| Crystal | Symmetry | Case | experimental value | Functional | Remark | Result |
|---|---|---|---|---|---|---|
| Mn₆NbTa₂Ti₃Ge₅Si | Amm2 | double counting: fixed, bands: r2scan, kelvin: 600 | - | r2SCAN+DMFT at 600 K with a fixed double counting, paramagnetic | - | energy gap from paramagnetic DMFT 0.0 eV; largest instantaneous local magnetic moment along one axis from DMFT 2.23 μB |
| MnBeF₆ | Imm2 | - | - | DFT (r2SCAN) | - | weight fraction released as F₂ in the first step 10.7 % |
| PdCo | P6̄m2 | - | PdCo (alloy, Fm-3m): saturation moment per atom 1.165 μB (magnetic induction) | OFR2 | - | net spin moment 1.10 μ_B/atom |
| Pd₇NiTe | Amm2 | - | - | DFT (r2SCAN) | the magnetic order is undecided | maximum local magnetic moment 1.33 μB; spontaneous magnetization 0.15 T; absolute DOS spin polarization at EF 23 %; energy of the lowest non-ferromagnetic order relative to the ferromagnetic state 1 meV per magnetic atom |